First-principles data

crystal  symmetry  system  method  remark  volume per atom [Å³/atom]  experimental value
rhombohedral SrCaPt3Zn  No. 160  +1.5% uniaxial strain along [1-100]  PBEsol  -  19  -
tetragonal Ti3GeO8  No. 115  -  rigid-ion Morse (force field)  -  11  -
trigonal GaB2Sb3  No. 156  -  PBEsol  -  21  -
monoclinic VNi  No. 10  -  LDA  -  11  -
rhombohedral CuSc2O  No. 160  -1.5% biaxial strain in the (0001) plane  r2SCAN+rVV10  -  14  -
rhombohedral BeCd2Zn2Te5  No. 160  -  HISS  -  30  -
monoclinic InSe2  No. 12  -  PET-OMat-S+D3(BJ) (machine-learned potential)  -  26  -
tetragonal ZrAgAl  No. 107  -  HSE06  -  18  -
tetragonal HfTaIn4  No. 123  -1% biaxial strain in the (001) plane  HSE06  -  22  -
triclinic Ga2AlIn5N8  No. 1  -  PBEsol  -  14  -
monoclinic ScCo2Cd  No. 12  -  r2SCAN  -  15  -
sphalerite ZnSe  -  -  PET-OMat-S (machine-learned potential)  -  24  volume 22.55 Å³/atom (diffraction)
BeCd3ZnTe5  R3m  -  r2SCAN  -  31  -
K3YV2O8  P-3m1  -  HSE06  -  17  volume 16.37 Å³/atom (293 K, diffraction)
hexagonal KBaSb  No. 194  -  HSE06  -  39  -
HgSb2S2Cl2  C2/m  -  PET-OMat-S (machine-learned potential)  doubtful: it relaxed to a cell whose proportions differ from the given one's by over 8%  31  -
rhombohedral In5Ga2As3P4  No. 160  -  PET-MAD-S 1.6 (machine-learned potential)  -  25  -
cubic CaSrSi  No. 216  -  PBEsol  -  33  CaSrSi (Pnma): volume 30.63 Å³/atom (diffraction)
SrAuSi2P3  P21/m  -  HSE06  -  22  -
cubic SrMg  No. 221  -  HSE06  -  37  -
orthorhombic CrCu5  No. 65  -  PET-OMat-S (machine-learned potential)  -  12  -
tetragonal CsNaPdH2  No. 107  -  r2SCAN  -  23  -
orthorhombic Ag2GeTe2S  No. 36  at 3 GPa  rev-vdW-DF2  -  27  -
trigonal CuInS2  No. 156  -  PET-OMat-S+D3(BJ) (machine-learned potential)  -  21  CuInS2 (I-42d): volume 21.04 Å³/atom (diffraction)